GFN1-xTB (tight binding) gives CdPb3Te4 (Pmmm) ((001) biaxial strain, ε = -1%) a lowest optical phonon at the zone centre (negative if imaginary) of 22.34 cm⁻¹.
PBEsol predicts that Mg7Ga (Fm-3m) has a density of states within about 0.2 eV of the Fermi level of 0.430 states/eV per atom, a shear modulus (Hill average) of 20.68 GPa, a Young's modulus (Hill average) of 52.79 GPa, an elastic constant C11 of 56.27 GPa, an elastic constant C12 of 30.79 GPa and an elastic constant C44 of 28.62 GPa.
SCAN+rVV10 gives GaMnF6 (R-3) a magnetic moment of 0.5 μB/atom.
r²SCAN gives Li3NbS3Te (R3m) (+2% biaxial strain in the (0001) plane) (remark: without LO-TO splitting) a highest zone-center phonon of 474 cm-1.
r²SCAN50 predicts that Al2Ga2BAs5 (R3m) ((10-10) biaxial strain, ε = +0.5%) has a theoretical band gap of 3.0 eV.
HSE06 gives In2B4As3N3 (P3m1) a volume of 12 Å³/atom.
r²SCAN gives Co2Fe (C2/c) (+1.2% uniaxial strain along [010]) a magnetic moment of 2.1 μB/atom.
PBEsol predicts that GaAuAgMgCa (C2221) has a lowest optical phonon at the zone centre (negative if imaginary) of 30.09 cm⁻¹.
PET-OMat-S (machine-learned potential) gives Au3Hf2Mg (P4/mmm) (at 2.5 GPa) a volume of 19 Å³/atom.
LDA gives CdCu2SiS2Te2 (C2) an electron effective mass of 0.11 m_e.
HSE12s predicts that MoCrSi4C6 (P3m1) has a density of states within about 0.4 eV of the Fermi level of 0.140 states/eV per atom, a spin polarisation near the Fermi level of 25.03 % and a largest spin moment on one atom of 2.302 μB.
PBEsol predicts that Cr2Mn (Cmcm) (-1.6% biaxial strain in the (010) plane) has a lowest optical phonon at the zone centre (negative if imaginary) of 139.2 cm⁻¹.
N12-SX predicts that GeSe (Cmc21) (cell parameters taken from SiSe) has a theoretical band gap of 0.8 eV. Experimentally, unstrained GeSe (Pnma) has a band gap of 1.13 eV (single crystal, room-temperature absorption).
LDA predicts that Ba2CaTe3 (P-3m1) has a bulk modulus of 38 GPa.
LDA predicts that Cu2GeTe3 (Imm2) (under uniaxial strain of -2.25% in the [001] direction) has a volume of 26 Å³/atom.
HSE06 gives GaVHf (P4/nmm) a theoretical band gap of 0.0 eV.